Computed values

Y₂CI₂ [P3̄m1] by hybrid DFT (HSE06) => calculated bandgap 1.17 eV
BaCu₂Sb₄ [I4/mmm] by DFT (r2SCAN) => calculated bandgap 0.00 eV
Cu₂ICl [P3̄m1] by hybrid DFT (HSE06) => calculated bandgap 2.37 eV
alpha-stannous sulfide by hybrid DFT (HSE06) => calculated bandgap 1.34 eV; vs expt.: band gap 1.05 eV (alpha-SnS, orthorhombic Pnma)
triarsenic acid (H₅As₃O₁₀) [P1̄] by HSE06+D3 => calculated bandgap 5.65 eV
KCeIO6 [P312] by r2SCAN+rVV10 => calculated bandgap 2.22 eV
Ba(IO3)2 [R3] by hybrid DFT (HSE06) => calculated bandgap 3.74 eV
Cu₃MgS₈ [R3̄] by DFT (r2SCAN) => calculated bandgap 0.00 eV
Li₁₁O₄(PO₄) [P4̄2m] by DFT (r2SCAN) => calculated bandgap 4.75 eV
KAgTe [P4/nmm] by hybrid DFT (HSE06) => calculated bandgap 1.67 eV
RbBaInAs₂ [Ima2] by hybrid DFT (HSE06) => calculated bandgap 1.73 eV
Cs₂NaAlP₂ [Ibam] by hybrid DFT (HSE06) => calculated bandgap 2.29 eV
aluminogermanate sodalite Na₄Al₃Ge₃O₁₂Cl by hybrid DFT (HSE06) => calculated bandgap 6.00 eV
CaCN2 [R-3m] by G0W0 with spin-orbit coupling => calculated bandgap 5.96 eV
LiCa₂C₃H [P4/mbm] by hybrid DFT (HSE06) => calculated bandgap 1.99 eV
Tl₃InCl₄ [Im3̄m] by hybrid DFT (HSE06) => calculated bandgap 1.91 eV
AlB2-type CaGa₂ by DFT (r2SCAN) => calculated bandgap 0.00 eV
Al3PS3 [Pm] by DD-RSH-CAM => calculated bandgap 3.40 eV
NASICON-type RbTi₂(PO₄)₃ by hybrid DFT (HSE06) => calculated bandgap 4.51 eV
Rb₂TlLuF₆ [Fm3̄m] by DFT (r2SCAN) => calculated bandgap 4.98 eV
In₄Ga₃Se₃ [P3̄] by r2SCAN+rVV10 => calculated bandgap 0.00 eV
NaNiCuP₂ [I4̄m2] by DFT (r2SCAN) => calculated bandgap 0.00 eV
CuPt-ordered InGaP₂ by hybrid DFT (HSE06) => calculated bandgap 1.49 eV; vs expt.: band gap 1.85 eV (CuPt-ordered, 298 K, ordered alloy, smallest gap observed)
Y₂Br₃Cl₃ [R3] by hybrid DFT (HSE06) => calculated bandgap 5.39 eV